Calculated properties

compound & symmetry & case & functional & volume [Å³/atom] & expt. \\
\hline
gamma-tin(II) fluoride & P4₁2₁2 & - & r²SCAN+rVV10 & 17.4 & SnF2 (P212121): volume 18.11 Å³/atom (diffraction) \\
YTaOsPtSb₂ & Pmn2₁ & - & DFT-r2SCAN & 21.7 & - \\
LuYCo4 & Immm & no spin & DFT-r2SCAN & 16.3 & - \\
FePt₂SbO₈ & P2 & - & r²SCAN+U & 10.8 & - \\